Simulation summary

| Compound | Symmetry | Case | experiment | Theory | Remark | Result |
|---|---|---|---|---|---|---|
| NaCl-type cadmium sulfide | - | - | CdS (P63mc): Young's modulus = 42 GPa, Poisson's ratio = 0.364 (isotropic average of measured elastic constants), transverse speed of sound = 1.8 km/s (300 K); CdS (hexagonal, P63mc): shear modulus = 15 GPa (293 K, polycrystal average from single-crystal data); CdS (wurtzite, P63mc): longitudinal speed of sound = 4.24 km/s | DFT-LDA | - | Hill shear modulus 39.75 GPa; Young's modulus (Voigt–Reuss–Hill average) 104.9 GPa; energy difference ΔE with respect to the wurtzite phase 14.11 meV per atom; ν_VRH 0.319; longitudinal acoustic velocity (polycrystalline average) 4.876 km/s; vt (polycrystal) 2.514 km/s |
| Mg2PI | R3m | - | - | PBE+D3(BJ) | - | Hill shear modulus 10.48 GPa; Young's modulus (Voigt–Reuss–Hill average) 28.04 GPa; stiffness matrix element C11 65.35 GPa; stiffness matrix element C12 35.59 GPa; stiffness matrix element C13 10.63 GPa |
| hafnium ruthenium vanadium sulfide (HfRuV2S8) | P2/m | - | - | MACE-MPA-0 (machine-learned potential) | - | Hill shear modulus 46.67 GPa; Young's modulus (Voigt–Reuss–Hill average) 116.4 GPa; ν_VRH 0.247; longitudinal acoustic velocity (polycrystalline average) 5.282 km/s; vt (polycrystal) 3.060 km/s; Debye temperature from elastic wave velocities 387.9 K |
| cadmium zinc selenide (CdZnSe2) | P-4m2 | - | - | Stillinger-Weber (force field) | - | Hill shear modulus 29.46 GPa; Young's modulus (Voigt–Reuss–Hill average) 75.84 GPa; stiffness matrix element C11 110.4 GPa; stiffness matrix element C12 31.61 GPa; stiffness matrix element C13 40.90 GPa; stiffness matrix element C33 87.85 GPa |
| strontium hafnium ruthenium oxide (Sr2HfRuO6) | C2/m | - | - | MACE-MPA-0 (machine-learned potential) | - | Hill shear modulus 53.47 GPa; Young's modulus (Voigt–Reuss–Hill average) 144.0 GPa; ν_VRH 0.347; longitudinal acoustic velocity (polycrystalline average) 5.754 km/s; vt (polycrystal) 2.785 km/s; Debye temperature from elastic wave velocities 393.6 K |
| lithium cobalt nickel carbide (Li2Co3Ni3C2) | P-4m2 | - | - | PET-OMat-S (machine-learned potential) | - | Hill shear modulus 80.74 GPa; Young's modulus (Voigt–Reuss–Hill average) 209.1 GPa; stiffness matrix element C11 356.2 GPa; stiffness matrix element C12 76.05 GPa; stiffness matrix element C13 77.10 GPa; stiffness matrix element C33 354.6 GPa |
| In3PAs2 | I-4m2 | - | - | GFN1-xTB (tight binding) | - | Hill shear modulus 16.86 GPa; Young's modulus (Voigt–Reuss–Hill average) 46.06 GPa; stiffness matrix element C11 84.23 GPa; stiffness matrix element C12 37.80 GPa; stiffness matrix element C13 49.73 GPa; stiffness matrix element C33 72.93 GPa |
| hafnium tungsten oxide (HfWO5) | Pmc21 | - | - | PET-OMAD-S (machine-learned potential) | - | Hill shear modulus 35.74 GPa; Young's modulus (Voigt–Reuss–Hill average) 84.22 GPa; ν_VRH 0.178; longitudinal acoustic velocity (polycrystalline average) 3.831 km/s; vt (polycrystal) 2.397 km/s; Debye temperature from elastic wave velocities 306.5 K |
| barium scandium tantalum oxide (Ba2ScTaO6) | P4/mmm | - | - | DFT (PBEsol) | - | Hill shear modulus 100.5 GPa; Young's modulus (Voigt–Reuss–Hill average) 249.2 GPa; stiffness matrix element C11 333.2 GPa; stiffness matrix element C12 89.15 GPa; stiffness matrix element C13 81.44 GPa |
| vanadium iridium silicide (VIrSi) | F-43m | - | - | DFT (PBEsol) | - | Hill shear modulus 81.77 GPa; Young's modulus (Voigt–Reuss–Hill average) 218.0 GPa; stiffness matrix element C11 294.6 GPa; stiffness matrix element C12 179.3 GPa; stiffness matrix element C44 103.3 GPa |
| Al2SeS | P3m1 | - | - | PBE+D3(BJ) | - | Hill shear modulus 19.78 GPa; Young's modulus (Voigt–Reuss–Hill average) 49.32 GPa; stiffness matrix element C11 101.6 GPa; stiffness matrix element C12 27.56 GPa; stiffness matrix element C13 10.05 GPa |
| Pb2TiSiO6 | P4/mmm | - | - | SevenNet-0 (machine-learned potential) | - | Hill shear modulus 90.04 GPa; Young's modulus (Voigt–Reuss–Hill average) 230.6 GPa; ν_VRH 0.280; longitudinal acoustic velocity (polycrystalline average) 5.925 km/s; vt (polycrystal) 3.274 km/s; Debye temperature from elastic wave velocities 479.9 K |
| cubic perovskite rubidium niobate | - | keeping the KNbO3 lattice | - | DFT (PBEsol) | - | Hill shear modulus 132.3 GPa; Young's modulus (Voigt–Reuss–Hill average) 329.3 GPa; stiffness matrix element C11 451.1 GPa; stiffness matrix element C12 96.71 GPa; stiffness matrix element C44 108.7 GPa |
| zirconium zinc aluminum carbide (Zr4ZnAlC2) | P-6m2 | - | - | PET-OMat-S (machine-learned potential) | - | Hill shear modulus 64.49 GPa; Young's modulus (Voigt–Reuss–Hill average) 161.3 GPa; stiffness matrix element C11 226.0 GPa; stiffness matrix element C12 70.27 GPa; stiffness matrix element C13 54.14 GPa; stiffness matrix element C33 171.7 GPa |
| intermetallic Ca4SnBi | P4mm | - | - | PET-MAD-S 1.6 (machine-learned potential) | - | Hill shear modulus 20.90 GPa; Young's modulus (Voigt–Reuss–Hill average) 50.79 GPa; stiffness matrix element C11 53.37 GPa; stiffness matrix element C12 8.51 GPa; stiffness matrix element C13 19.11 GPa; stiffness matrix element C33 75.07 GPa |
| Cu | Fm-3m | - | shear modulus = 48.3 GPa (293 K, 99.9% purity), Young's modulus = 130 GPa (fcc, 298 K), C11 = 168 GPa (fcc, single crystal, 298 K), C12 = 122.5 GPa (fcc), C44 = 75.7 GPa (single crystal, 298 K) | SevenNet-0 (machine-learned potential) | - | Hill shear modulus 37.86 GPa; Young's modulus (Voigt–Reuss–Hill average) 104.4 GPa; stiffness matrix element C11 175.8 GPa; stiffness matrix element C12 126.6 GPa; stiffness matrix element C44 50.51 GPa |
| Ag2Li2Ta3NbO12 | R3 | - | - | SevenNet-0 (machine-learned potential) | - | Hill shear modulus 44.50 GPa; Young's modulus (Voigt–Reuss–Hill average) 116.8 GPa; stiffness matrix element C11 170.2 GPa; stiffness matrix element C12 67.14 GPa; stiffness matrix element C13 68.22 GPa; stiffness matrix element C33 187.6 GPa |
| magnesium cadmium mercury selenide (MgCdHg8Se10) | P3m1 | - | - | MACE-MPA-0 (machine-learned potential) | - | Hill shear modulus 12.88 GPa; Young's modulus (Voigt–Reuss–Hill average) 34.87 GPa; stiffness matrix element C11 57.91 GPa; stiffness matrix element C12 34.92 GPa; stiffness matrix element C13 26.38 GPa; stiffness matrix element C33 66.53 GPa |
| open-framework silicon (Si24) | - | - | Si (Fd-3m): shear modulus = 66.6 GPa (isotropic aggregate from single-crystal elastic data), Poisson's ratio = 0.279, Vickers hardness = 12 GPa, longitudinal speed of sound = 9.2 km/s, transverse speed of sound = 5.32 km/s (298 K, quasi-isotropic); Si (diamond cubic, Fd-3m): Young's modulus = 179 GPa (298 K) | RPBE | doubtful | Hill shear modulus 47.40 GPa; Young's modulus (Voigt–Reuss–Hill average) 117.2 GPa; ν_VRH 0.236; theoretical Vickers hardness (Hv, empirical model) 7.158 GPa; longitudinal acoustic velocity (polycrystalline average) 8.131 km/s; vt (polycrystal) 4.779 km/s |
| InGaAsSb | Pmm2 | - | - | PET-OMAD-S (machine-learned potential) | - | Hill shear modulus 24.59 GPa; Young's modulus (Voigt–Reuss–Hill average) 63.35 GPa |
| cobalt tantalum zirconium silicide (Co4TaZrSi4) | C2/m | - | - | MACE-MPA-0 (machine-learned potential) | - | Hill shear modulus 113.0 GPa; Young's modulus (Voigt–Reuss–Hill average) 286.9 GPa; ν_VRH 0.270; longitudinal acoustic velocity (polycrystalline average) 6.718 km/s; vt (polycrystal) 3.773 km/s; Debye temperature from elastic wave velocities 531.9 K |
| CoPtGeSi | Pm | - | - | PET-OMat-S (machine-learned potential) | - | Hill shear modulus 68.36 GPa; Young's modulus (Voigt–Reuss–Hill average) 179.6 GPa |
| cesium nickel oxide (Cs2NiO2) | I4/mmm | - | - | MACE-MPA-0 (machine-learned potential) | - | Hill shear modulus 10.94 GPa; Young's modulus (Voigt–Reuss–Hill average) 28.46 GPa; stiffness matrix element C11 31.00 GPa; stiffness matrix element C12 15.31 GPa; stiffness matrix element C13 19.65 GPa; stiffness matrix element C33 53.23 GPa |
| potassium lanthanum ruthenium oxide (KLaRuO4) | I4mm | - | - | SevenNet-0 (machine-learned potential) | doubtful: the cell is unstable against strain in DFT | Hill shear modulus 35.06 GPa; Young's modulus (Voigt–Reuss–Hill average) 94.54 GPa; stiffness matrix element C11 142.2 GPa; stiffness matrix element C12 60.81 GPa; stiffness matrix element C13 83.41 GPa; stiffness matrix element C33 234.5 GPa |